1. Mg4Te3Se (P-43m, #215): HSE06+D3(BJ) calculated band-gap energy 3.05 eV
2. WSeTe, ultrathin sheet, biaxially strained in plane by +3%: DFT (PBE) calculated band-gap energy 0.94 eV
3. Pb4HfO6 (R-3c, #167): DFT (PBEsol) calculated band-gap energy 1.51 eV
4. ZrSSe, ultrathin sheet: hybrid DFT (HSE06) calculated band-gap energy 1.45 eV
5. LiNO3 (R3m): HSE06@PBE calculated band-gap energy 4.66 eV
6. GaSc3N4 (Pmm2), at 8 GPa: DFT (PBE) calculated band-gap energy 1.07 eV
7. Cs2SnSe3 (C2/m, #12): PBE0 calculated band-gap energy 3.49 eV
8. Mo3WSe8 (Pmm2, #25), (010) plane strained biaxially by -0.75%: PBE+D3(BJ) calculated band-gap energy 0.76 eV
9. cubic zirconium dioxide (Fm-3m, #225), under an applied pressure of 16 GPa: DFT (r2SCAN) calculated band-gap energy 4.04 eV [measured: ZrO2 (cubic fluorite, Fm-3m) at ambient pressure: band gap = 5.8 eV (indirect)]
10. TaSbO5 (Pm, #6), under an applied pressure of 12 GPa: GW (G0W0 from PBEsol) calculated band-gap energy 4.63 eV
11. GST124 (GeSb2Te4), ultrathin sheet, biaxially strained in plane by +2%: hybrid DFT (HSE06) calculated band-gap energy 0.34 eV
12. PbSiAs2 (R3m, #160): PBE+D3(BJ) calculated band-gap energy 0.00 eV
13. 2H-WS2 (P63/mmc), -1.5% biaxial strain in the (0001) plane: rVV10 calculated band-gap energy 0.99 eV [measured: WS2 (layered van der Waals crystal, P63/mmc): band gap = 1.4 eV (300 K, ionic liquid-gated ambipolar transistor transfer curves)]
14. Ti2SiGe (P2/m, #10), -3.6% strain along [100], no Poisson relaxation: DFT (PBE) calculated band-gap energy 0.00 eV
15. Zn2GeSiN4 (P2_1, #4): HSE06@PBE calculated band-gap energy 4.18 eV
16. YInSc2Al2N6 (C2, #5), uniaxial strain ε = +1.6% along [010]: HSE03 calculated band-gap energy 2.46 eV
17. Cs2RbAsBr6 (Fm-3m), +1% biaxial strain in the (001) plane: DFT (PBEsol) calculated band-gap energy 2.85 eV
18. InGa2As3 (Imm2), at 1.5 GPa: DFT (r2SCAN) calculated band-gap energy 0.66 eV
19. ilmenite-type manganese metastannate (R-3, #148): DFT (LDA) calculated band-gap energy 0.00 eV
20. Li2TaNbO6 (C2, #5), +3% strain along [001], no Poisson relaxation: PBE0@PBE calculated band-gap energy 6.60 eV
21. Ag5Al3Sb4 (Pmm2, #25): DFT (PBEsol) calculated band-gap energy 0.00 eV
22. SnZnSe2 (P-6m2, #187), same cell size and shape as SnZnS2: DFT (LDA) calculated band-gap energy 0.00 eV
23. zinc-blende BP (F-43m): DFT (PBE) calculated band-gap energy 1.21 eV [measured: band gap = 2.0 eV (zinc blende)]
24. Ga3P2As (Cm, #8): HSE06@PBE calculated band-gap energy 1.82 eV